DFT results

crystal  symmetry  case  theory  remark  formation energy from the elements [eV/atom]  lab value
NiAs-type chromium(II) selenide  -  -  PET-OMat-S (machine-learned potential)  not the ground state  -0.28  -
moissanite-6H (silicon carbide)  -  started as P63mc  DFT-LDA  doubtful: it includes the strain energy of another functional's geometry  -0.29  formation enthalpy -65.2 kJ/mol, or -0.338 eV/atom (6H, 298 K)
TiSi$_{2}$C$_{3}$  P3m1  -  r2SCAN+rVV10  -  0.34  -
HgGeO3  R32  -  GGA-PBEsol  doubtful: it includes the strain energy of another functional's geometry  -1.05  -
Ir$_{2}$NiSi$_{6}$  Immm  -  r²SCAN  doubtful: it includes the strain energy of another functional's geometry  -0.49  -
CrB-type YbSi  -  -  optB88-vdW  doubtful: it includes the strain energy of another functional's geometry  -0.57  formation enthalpy -102.2 kJ/mol (298 K, Knudsen effusion mass spectrometry and weight loss)
Ta3NbC4  P2/c  -  SevenNet-l3i5 (machine-learned potential)  -  -0.61  -
W6NiZn  Pm-3  -  GGA-PBEsol  -  0.16  -